Relaxed structures from a DFT study of Fe on Nb's site in LiNbO3 (R3c)

They can include metastable forms and reference structures, such as a clean host or a free molecule. Learned potentials proposed many of the starting structures, and made any amorphous part.

A periodic cell (FeLi16Nb15O48, charge +5, net moment 4 μB), relaxed in DD-RSH-CAM with forces of up to 0.18 eV/Å left:
80
Lattice="-5.1376 -8.8986 0 -10.2753 0 0 -5.1376 -2.9662 -9.2559" pbc="T T T"
Li -12.644 -7.508 -9.182
Li -10.294 -2.982 -9.191
Nb -15.165 -6.069 -8.902
Nb -10.237 -5.902 -8.561
Nb -12.917 -10.372 -8.512
Nb -17.977 -10.284 -8.53
O -9.385 -10.44 -7.771
O -14.372 -4.407 -7.78
O -14.528 -10.598 -7.607
O -12.25 -8.876 -7.638
O -17.381 -8.757 -7.632
O -14.381 -7.162 -7.625
O -9.116 -7.108 -7.598
O -11.772 -6.267 -7.575
O -9.777 -4.369 -7.624
O -6.852 -2.813 -7.624
O -11.917 -2.708 -7.594
Li -10.307 -8.746 -7.254
O -6.319 -5.694 -7.112
Li -12.576 -4.579 -7.015
Fe -5.129 -2.976 -6.982
Li -15.437 -8.824 -6.92
Li -8.018 -4.184 -6.919
Nb -12.859 -7.477 -6.188
O -5.949 -4.879 -6.19
Nb -10.383 -2.878 -6.216
Nb -7.761 -7.491 -6.109
Li -10.351 -5.921 -5.402
O -11.463 -4.193 -5.355
O -16.085 -10.326 -5.265
O -13.882 -8.742 -5.324
O -11.197 -7.812 -5.324
O -16.38 -7.666 -5.296
O -13.395 -5.907 -5.313
O -8.349 -5.904 -5.284
O -8.744 -3.283 -5.325
O -8.717 -8.754 -5.218
O -4.14 -2.683 -5.233
O -5.244 -2.003 -5.179
Li -15.317 -6.041 -4.513
Li -7.982 -1.623 -4.548
Li -2.507 -1.438 -4.383
Nb -15.419 -8.877 -3.897
Nb -10.185 -8.783 -3.803
Nb -12.768 -4.587 -3.804
Nb -7.947 -4.504 -3.801
O -7.137 -2.949 -3.156
O -4.23 -4.695 -3.126
O -11.866 -9.172 -3.047
O -14.823 -7.377 -2.993
O -6.742 -5.693 -3.044
O -12.295 -2.959 -3.035
O -9.263 -1.28 -3
O -6.705 -9.17 -2.916
O -9.602 -7.346 -2.886
O -11.872 -5.824 -2.881
O -9.466 -4.604 -2.852
O -4.102 -1.226 -2.924
Li -10.383 -2.836 -2.62
Li -5.14 -3.011 -2.486
Li -7.601 -7.427 -2.253
Li -12.94 -7.385 -2.249
Nb -7.585 -1.4 -1.697
Nb -5.172 -5.897 -1.61
Nb -10.283 -5.997 -1.51
Nb -2.591 -1.485 -1.525
Li -15.422 -8.84 -0.837
O -13.798 -6.179 -0.757
O -13.439 -8.916 -0.728
O -8.328 -8.87 -0.662
O -6.207 -7.177 -0.747
O -5.703 -4.398 -0.677
O -8.606 -2.887 -0.741
O -6.065 -1.735 -0.715
O -11.299 -7.256 -0.646
O -8.689 -6.124 -0.627
O -10.988 -4.447 -0.555
O -3.522 -2.805 -0.642
O -11.173 -1.752 -0.645
Li -2.707 -4.521 -0.11

A periodic cell (FeLi16Nb15O48, charge +4, net moment 3 μB), relaxed in DD-RSH-CAM with forces of up to 0.25 eV/Å left:
80
Lattice="-5.1376 -8.8986 0 -10.2753 0 0 -5.1376 -2.9662 -9.2559" pbc="T T T"
Li -12.671 -7.515 -9.218
Li -10.29 -2.954 -9.217
Nb -15.044 -5.904 -8.8
Nb -10.247 -5.898 -8.582
Nb -12.913 -10.365 -8.52
Nb -17.995 -10.296 -8.529
O -14.487 -4.408 -7.883
O -9.393 -10.475 -7.759
O -6.823 -2.807 -7.661
O -14.52 -10.601 -7.607
O -12.229 -8.885 -7.63
O -17.407 -8.77 -7.618
O -14.35 -7.186 -7.629
O -9.123 -7.099 -7.604
O -11.779 -6.242 -7.582
O -9.773 -4.37 -7.64
O -11.917 -2.719 -7.603
Li -10.302 -8.768 -7.205
Li -12.685 -4.552 -7.072
O -6.395 -5.695 -7.038
Fe -5.119 -3.067 -6.977
Li -15.442 -8.813 -6.947
Li -8.016 -4.169 -6.947
Nb -12.868 -7.477 -6.19
Nb -10.398 -2.89 -6.224
Nb -7.781 -7.491 -6.103
O -6.087 -4.861 -6.117
Li -10.381 -5.925 -5.484
O -11.463 -4.204 -5.363
O -16.083 -10.333 -5.273
O -13.886 -8.743 -5.324
O -11.192 -7.798 -5.334
O -16.395 -7.668 -5.299
O -13.397 -5.923 -5.302
O -8.41 -5.941 -5.259
O -8.748 -3.294 -5.347
O -3.913 -2.83 -5.263
O -8.751 -8.777 -5.242
O -5.1 -2.337 -5.108
Li -7.999 -1.611 -4.557
Li -15.315 -6.052 -4.521
Li -2.529 -1.451 -4.409
Nb -15.434 -8.879 -3.885
Nb -10.166 -8.729 -3.782
Nb -12.763 -4.578 -3.809
Nb -7.957 -4.505 -3.816
O -7.137 -2.945 -3.193
O -11.863 -9.176 -3.083
O -4.224 -4.691 -3.123
O -14.823 -7.367 -3.012
O -6.753 -5.685 -3.046
O -12.281 -2.96 -3.031
O -9.27 -1.284 -3.013
O -6.734 -9.151 -2.949
O -9.61 -7.327 -2.857
O -11.864 -5.795 -2.854
O -4.096 -1.214 -2.939
O -9.461 -4.584 -2.846
Li -5.147 -2.985 -2.568
Li -10.378 -2.83 -2.5
Li -12.928 -7.402 -2.252
Li -7.634 -7.401 -2.237
Nb -7.582 -1.397 -1.72
Nb -5.168 -5.896 -1.618
Nb -2.583 -1.479 -1.538
Nb -10.31 -5.886 -1.428
O -13.4 -8.867 -0.796
O -6.196 -7.175 -0.755
O -8.564 -2.883 -0.787
O -8.321 -8.868 -0.662
O -13.808 -6.161 -0.739
O -5.718 -4.394 -0.688
O -11.17 -1.764 -0.703
O -6.057 -1.718 -0.734
Li -15.386 -8.851 -0.59
O -11.291 -7.22 -0.621
O -8.676 -6.12 -0.62
O -3.523 -2.796 -0.65
O -10.964 -4.412 -0.499
Li -2.665 -4.498 -0.089

A periodic cell (FeLi16Nb15O48, charge +3, net moment 4 μB), relaxed in DD-RSH-CAM with forces of up to 0.16 eV/Å left:
80
Lattice="-5.1376 -8.8986 0 -10.2753 0 0 -5.1376 -2.9662 -9.2559" pbc="T T T"
Li -12.816 -7.248 -9.251
Li -7.744 -7.384 -9.192
Li -10.168 -3.087 -9.229
Nb -17.624 -10.333 -8.755
Nb -12.951 -10.199 -8.655
Nb -10.266 -5.942 -8.552
Nb -15.447 -5.925 -8.534
O -17.338 -8.876 -7.659
O -9.246 -7.221 -7.668
O -11.904 -6.214 -7.672
O -6.786 -6.189 -7.663
O -14.892 -4.388 -7.671
O -11.745 -2.785 -7.713
O -14.411 -10.617 -7.642
O -12.198 -8.925 -7.575
O -14.39 -7.195 -7.649
O -9.704 -4.443 -7.632
O -6.942 -2.938 -7.606
O -9.096 -10.772 -7.239
Li -12.78 -4.479 -7.171
Li -15.408 -8.862 -6.858
Li -10.327 -8.59 -6.862
Li -7.9 -4.628 -6.908
Fe -5.438 -3.188 -6.375
Nb -12.893 -7.363 -6.216
Nb -7.704 -7.435 -6.222
Nb -10.305 -2.97 -6.199
O -13.851 -2.425 -6.139
O -8.807 -8.688 -5.374
O -11.107 -10.447 -5.309
O -16.003 -10.333 -5.34
O -13.885 -8.652 -5.333
O -16.382 -7.669 -5.32
O -11.254 -7.657 -5.33
O -8.33 -5.923 -5.343
O -13.464 -5.81 -5.334
O -11.415 -4.216 -5.331
O -8.692 -3.256 -5.338
O -6.152 -4.39 -5.201
Li -10.199 -5.934 -4.839
Li -7.638 -10.199 -4.581
Li -7.827 -1.487 -4.58
Li -15.387 -5.944 -4.545
Nb -15.415 -8.887 -3.909
Nb -10.271 -8.834 -3.866
Nb -7.574 -4.473 -3.94
Nb -12.765 -4.597 -3.797
O -6.774 -9.161 -3.053
O -12.286 -2.966 -3.085
O -4.145 -1.318 -3.105
O -11.894 -9.121 -3.001
O -14.82 -7.377 -2.993
O -9.617 -7.382 -2.989
O -9.377 -4.694 -3.042
O -4.172 -4.716 -3.025
O -7.117 -2.941 -3.006
O -9.257 -1.255 -3.01
O -11.851 -5.87 -2.908
O -6.727 -5.775 -2.923
Li -12.912 -7.537 -2.417
Li -7.658 -7.488 -2.403
Li -5.121 -3.007 -2.33
Li -10.279 -2.839 -2.346
Nb -10.168 -5.763 -1.712
Nb -7.676 -1.491 -1.592
Nb -2.611 -1.485 -1.617
Nb -5.139 -5.971 -1.534
O -8.306 -8.844 -0.752
O -11.252 -1.745 -0.759
O -13.407 -8.839 -0.686
O -11.11 -7.245 -0.689
O -8.586 -6.058 -0.688
O -10.9 -4.428 -0.714
O -5.746 -4.45 -0.7
O -3.609 -2.772 -0.727
O -8.742 -2.729 -0.701
O -6.078 -1.742 -0.702
O -6.096 -7.298 -0.606
O -13.791 -6.223 -0.624
Li -15.338 -9.007 -0.437

A periodic cell (FeLi16Nb15O48, charge +1, net moment 4 μB), relaxed in DD-RSH-CAM with forces of up to 0.16 eV/Å left:
80
Lattice="-5.1376 -8.8986 0 -10.2753 0 0 -5.1376 -2.9662 -9.2559" pbc="T T T"
Li -12.831 -7.414 -9.247
Nb -10.271 -5.921 -8.569
Nb -18.008 -10.369 -8.524
Nb -12.856 -10.4 -8.535
Nb -15.392 -5.917 -8.526
O -14.489 -10.627 -7.66
O -9.363 -10.536 -7.668
O -17.374 -8.842 -7.655
O -14.378 -7.226 -7.658
O -9.222 -7.183 -7.68
O -11.877 -6.22 -7.672
O -14.723 -4.42 -7.668
O -9.717 -4.394 -7.674
O -6.757 -2.833 -7.678
O -12.207 -8.91 -7.642
O -6.72 -6.116 -7.62
O -11.893 -2.769 -7.631
Li -10.226 -8.777 -7.117
Li -12.778 -4.563 -7.066
Li -7.834 -4.416 -7.04
Li -15.418 -8.894 -6.949
Fe -5.155 -2.964 -6.573
Nb -12.854 -7.444 -6.23
Nb -7.683 -7.408 -6.228
Nb -10.305 -2.941 -6.232
O -13.868 -8.723 -5.355
O -11.213 -7.748 -5.354
O -11.37 -4.231 -5.359
O -8.693 -3.232 -5.355
O -10.961 -10.446 -5.274
O -16.034 -10.333 -5.349
O -8.725 -8.658 -5.345
O -16.35 -7.65 -5.342
O -13.41 -5.921 -5.343
O -8.268 -5.849 -5.344
O -6.047 -4.309 -5.296
O -13.808 -3.08 -5.274
Li -7.733 -10.298 -4.608
Li -15.309 -5.948 -4.626
Li -10.256 -5.922 -4.612
Li -7.765 -1.559 -4.614
Nb -15.408 -8.896 -3.917
Nb -10.258 -8.834 -3.875
Nb -12.788 -4.485 -3.873
Nb -7.768 -4.475 -3.878
O -4.195 -4.679 -3.091
O -7.084 -2.925 -3.097
O -4.119 -1.302 -3.084
O -6.755 -9.152 -3.039
O -11.867 -9.105 -2.994
O -14.813 -7.372 -3.043
O -9.631 -7.351 -3.001
O -11.815 -5.784 -3.003
O -6.74 -5.731 -2.991
O -9.37 -4.67 -3.004
O -12.214 -2.974 -2.989
O -9.252 -1.283 -3.037
Li -12.838 -7.419 -2.275
Li -7.694 -7.405 -2.275
Li -5.131 -2.967 -2.339
Li -10.271 -2.949 -2.271
Nb -5.148 -5.935 -1.612
Nb -7.709 -1.475 -1.61
Nb -2.565 -1.481 -1.606
Nb -10.285 -5.93 -1.536
O -13.456 -8.864 -0.724
O -8.328 -8.865 -0.737
O -11.29 -7.229 -0.685
O -6.152 -7.228 -0.734
O -13.798 -6.168 -0.732
O -8.653 -6.162 -0.688
O -10.894 -4.412 -0.682
O -5.737 -4.418 -0.726
O -8.718 -2.77 -0.739
O -3.589 -2.767 -0.733
O -11.223 -1.71 -0.717
O -6.09 -1.727 -0.728
Li -15.423 -8.898 -0.223
Li -10.286 -8.897 -0.008
Li -2.586 -4.435 -0.002

A periodic cell (FeLi16Nb15O48, net moment 3 μB), relaxed in DD-RSH-CAM with forces of up to 0.23 eV/Å left:
80
Lattice="-5.1376 -8.8986 0 -10.2753 0 0 -5.1376 -2.9662 -9.2559" pbc="T T T"
Li -15.414 -11.851 -9.242
Nb -10.285 -5.921 -8.554
Nb -17.974 -10.369 -8.542
Nb -12.829 -10.416 -8.539
Nb -15.394 -5.93 -8.543
O -14.466 -10.63 -7.664
O -9.322 -10.56 -7.674
O -12.218 -8.883 -7.668
O -17.362 -8.838 -7.663
O -14.391 -7.239 -7.666
O -9.236 -7.188 -7.672
O -11.885 -6.183 -7.66
O -14.73 -4.425 -7.716
O -9.674 -4.401 -7.679
O -11.835 -2.756 -7.658
O -6.701 -2.795 -7.674
O -6.73 -6.124 -7.636
Li -10.213 -8.827 -7.032
Li -7.784 -4.41 -7.036
Li -15.404 -8.919 -6.947
Li -12.819 -4.466 -6.922
Fe -5.005 -3.001 -6.463
Nb -12.864 -7.455 -6.242
Nb -7.685 -7.41 -6.235
Nb -10.272 -2.961 -6.226
O -13.87 -8.728 -5.357
O -8.729 -8.674 -5.364
O -11.215 -7.757 -5.373
O -8.246 -5.851 -5.353
O -11.275 -4.26 -5.366
O -8.639 -3.22 -5.362
O -10.948 -10.42 -5.294
O -16.022 -10.349 -5.343
O -16.355 -7.663 -5.345
O -13.419 -5.951 -5.339
O -6.04 -4.362 -5.291
O -13.763 -3.25 -5.313
Li -2.653 -1.52 -4.67
Li -15.338 -5.991 -4.573
Li -10.356 -5.901 -4.566
Li -7.747 -1.549 -4.584
Nb -12.896 -4.378 -3.968
Nb -15.429 -8.909 -3.908
Nb -10.272 -8.831 -3.884
Nb -7.753 -4.466 -3.879
O -11.811 -5.711 -3.053
O -7.068 -2.919 -3.091
O -4.148 -1.285 -3.073
O -11.889 -9.105 -3.014
O -6.766 -9.126 -3.03
O -14.819 -7.38 -3.044
O -9.643 -7.334 -3.042
O -6.738 -5.735 -2.984
O -4.216 -4.708 -3.042
O -9.353 -4.638 -3.012
O -12.245 -2.913 -3.023
O -9.262 -1.294 -3.035
Li -12.848 -7.363 -2.325
Li -5.139 -2.967 -2.34
Li -10.306 -2.945 -2.284
Li -7.714 -7.393 -2.248
Nb -10.327 -5.902 -1.599
Nb -5.141 -5.928 -1.598
Nb -7.711 -1.469 -1.604
Nb -2.57 -1.483 -1.609
O -13.457 -8.866 -0.716
O -8.33 -8.859 -0.738
O -11.31 -7.218 -0.729
O -6.16 -7.229 -0.73
O -13.802 -6.162 -0.719
O -8.698 -6.16 -0.724
O -10.916 -4.386 -0.706
O -5.751 -4.415 -0.712
O -8.715 -2.782 -0.747
O -3.59 -2.766 -0.736
O -11.231 -1.708 -0.721
O -6.094 -1.718 -0.721
Li -15.415 -8.891 -0.05
Li -7.712 -4.475 -0.005
Li -2.58 -4.426 -0.004

A periodic cell (FeLi16Nb15O48, charge -1, net moment 4 μB), relaxed in DD-RSH-CAM with forces of up to 0.24 eV/Å left:
80
Lattice="-5.1376 -8.8986 0 -10.2753 0 0 -5.1376 -2.9662 -9.2559" pbc="T T T"
Li -10.261 -11.834 -9.183
Nb -17.987 -10.379 -8.54
Nb -12.832 -10.413 -8.541
Nb -15.407 -5.948 -8.543
Nb -10.272 -5.914 -8.541
O -14.47 -10.625 -7.674
O -9.315 -10.617 -7.662
O -17.372 -8.859 -7.661
O -12.205 -8.897 -7.655
O -14.396 -7.25 -7.675
O -9.248 -7.22 -7.686
O -11.883 -6.195 -7.66
O -6.746 -6.173 -7.654
O -14.772 -4.453 -7.676
O -9.652 -4.422 -7.657
O -11.82 -2.771 -7.684
O -6.699 -2.787 -7.685
Li -15.423 -8.918 -6.961
Li -10.206 -8.914 -7.041
Li -12.855 -4.401 -6.888
Li -7.627 -4.426 -6.893
Fe -5.095 -3.1 -6.368
Nb -12.853 -7.444 -6.24
Nb -7.729 -7.417 -6.228
Nb -10.274 -2.96 -6.232
O -16.044 -10.346 -5.355
O -13.876 -8.727 -5.363
O -8.752 -8.73 -5.378
O -11.226 -7.745 -5.356
O -8.349 -5.922 -5.35
O -11.272 -4.264 -5.377
O -11.005 -10.401 -5.276
O -16.38 -7.651 -5.339
O -13.444 -5.959 -5.341
O -6.215 -4.297 -5.322
O -13.758 -3.286 -5.323
O -8.675 -3.18 -5.331
Li -5.149 -5.896 -4.671
Li -2.652 -1.548 -4.715
Li -10.262 -5.827 -4.567
Li -7.791 -1.492 -4.576
Nb -12.896 -4.374 -3.966
Nb -7.598 -4.423 -3.967
Nb -15.43 -8.885 -3.918
Nb -10.271 -8.841 -3.878
O -11.794 -5.705 -3.076
O -9.297 -4.691 -3.054
O -9.261 -1.283 -3.05
O -4.159 -1.304 -3.073
O -11.886 -9.094 -2.995
O -6.766 -9.119 -3.027
O -14.807 -7.388 -3.034
O -9.622 -7.367 -3.022
O -6.691 -5.746 -3.011
O -4.191 -4.698 -3.015
O -12.228 -2.906 -3.025
O -7.078 -2.897 -3.033
Li -10.242 -2.989 -2.381
Li -7.697 -7.383 -2.279
Li -12.799 -7.335 -2.298
Li -5.126 -2.963 -2.314
Nb -10.274 -5.87 -1.641
Nb -5.147 -5.926 -1.604
Nb -7.711 -1.468 -1.596
Nb -2.555 -1.48 -1.608
O -11.305 -7.179 -0.758
O -13.467 -8.86 -0.715
O -8.331 -8.858 -0.744
O -6.159 -7.224 -0.728
O -13.805 -6.162 -0.714
O -8.676 -6.153 -0.716
O -10.896 -4.369 -0.729
O -5.752 -4.409 -0.725
O -8.719 -2.769 -0.734
O -3.592 -2.764 -0.738
O -11.241 -1.697 -0.701
O -6.097 -1.707 -0.702
Li -10.295 -8.833 -0.019
Li -7.705 -4.469 -0.019
Li -12.845 -4.449 -0.011
